Computed values

* GeSi3 (P3m1, trigonal), -2.4% biaxial strain in the (0001) plane: DFT-PBEsol unit-cell parameter a 3.769 Å, unit-cell edge length c 6.434 Å, mass density 3.291 g/cm^3, average nearest-neighbor distance 2.333 Å, shortest Si nearest-neighbour distance 2.323 Å, maximum distance from Si to its first-shell neighbors 2.398 Å
* ilmenite-type LiTaO3 (R-3, rhombohedral): PBE0@PBE computed minimum direct band gap 7.011 eV [measured: LiTaO3 (R3c): smallest direct gap = 4.9 eV (298 K)]
* cubic CsPbBr3 (Pm-3m, cubic): DFT-PBE (remark: without LO-TO splitting) highest optical phonon frequency at Γ 79 cm^-1
* Al6P5As (C222, orthorhombic): DFT-r2SCAN mean atomic volume 20.9 Å³ per atom
* SbNbN2Cl2 (R3m, rhombohedral), +6.75% shear strain between [1-100] and [0001]: optB88-vdW strain energy 3.656 meV/atom, σ_shear 1.031 GPa
* NaTlIn2C2 (P-6m2, hexagonal): DFT-PBEsol C33 56.63 GPa, C44 13.21 GPa
* Bi2FeAlO6 (R3, rhombohedral), +3% biaxial strain in the (0001) plane, other dimensions held: DFT-r2SCAN (remark: not the ground state) largest on-site spin moment 4.096 Bohr magnetons, direction-averaged in-plane stress σip (positive for tension) 9.663 GPa
* Hg2MgZnS4 (P3m1, trigonal), P3m1 order with 40% unlike pairs: DFT-PBEsol mean atomic volume 23.1 Å³ per atom
* FeSe (Cmme, orthorhombic), +1.5% biaxial strain in the (001) plane, other dimensions held: DFT-r2SCAN electronic DOS in a window of about ±0.4 eV centered on the Fermi energy 0.304 states/eV per atom, largest on-site spin moment 2.761 Bohr magnetons
* La2CoSnO6 (Fm-3m), at 10 GPa: PBEsol+U computed bandgap energy 0.00 eV
* CdMn2SnO6 (R3, rhombohedral): MACE-MPA-0 (machine-learned potential) mean atomic volume 12.0 Å³ per atom
* CuO (F-43m, cubic), at 1 GPa: DFT-PBE (remark: doubtful: it includes the strain energy of another functional's geometry) H − H(P63/mmc) -111.2 meV/atom
* AlSe, freestanding sheet: DFT (LDA) valence band maximum below the vacuum level 6.07 eV
* ThGa2 (I41/amd, tetragonal): DFT-r2SCAN computed bandgap energy 0.00 eV [measured: band gap = 0 eV (Cc type, tetragonal, a metal, no gap)]
* Ba8As4OH2 (I4/mmm, tetragonal), +1% uniaxial strain along [001]: SevenNet-0 (machine-learned potential) mean atomic volume 32.2 Å³ per atom
* zinc blende MgO: DFT-PBEsol mean atomic volume 12.0 Å³ per atom [measured: MgO (Fm-3m): volume = 9.34 Å³/atom (300 K, diffraction)]
* CoPt6Si (P4/mmm, tetragonal): DFT (LDA) mass density 18.57 g/cm^3, average nearest-neighbor distance 2.706 Å, unit-cell parameter a 3.836 Å, unit-cell edge length c 7.640 Å, average of the 12 shortest interatomic distances from the Pt site 2.709 Å
* MnLi2Sn (Fm-3m): PET-OMat-S (machine-learned potential) formation energy -0.08 eV/atom
* Mg2CdZnTe4 (P3m1), P3m1 order with 30% unlike pairs: DFT-PBEsol mass density 4.745 g/cm^3, average nearest-neighbor distance 2.731 Å, unit-cell parameter a 4.488 Å, unit-cell edge length c 29.56 Å
* ScZrGa2 (Pmmm, orthorhombic): DFT-r2SCAN electronic DOS in a window of about ±0.2 eV centered on the Fermi energy 0.738 states/eV per atom, mean carrier speed at the Fermi energy 3.731 10⁵ m/s
* Rb2PtC2 (P-3m1, trigonal), on the lattice of Cs2PtC2: DFT-PBE (remark: without LO-TO splitting) highest optical phonon frequency at Γ 1746 cm^-1 [measured: unstrained Rb2PtC2 (P-3m1): highest zone-centre phonon = 1833 cm⁻¹ (powder, Raman)]
* NbMoCo4 (F-43m, cubic), +1% uniaxial strain along [111]: MACE-MPA-0 (machine-learned potential) strain energy 0.655 meV/atom, stress along the uniaxial loading direction (positive for tension) 1.611 GPa
* Si (P63/mmc): DFT-PBE (remark: doubtful) mean carrier speed at the Fermi energy 14.28 10⁵ m/s
* MnVAs2Br2 (Pm, monoclinic): SevenNet-0 (machine-learned potential) (remark: doubtful: it relaxed to a cell whose proportions differ from the given one's by over 8%) mean atomic volume 20.5 Å³ per atom